HSEsol gives NaCaB5O6(OH)6·5H2O (P-1, no. 2) an atomic volume of 8.2 Å³/atom. In the lab, NaCaB5O6(OH)6·5H2O (P-1) shows a volume of 8.61 Å³/atom (diffraction).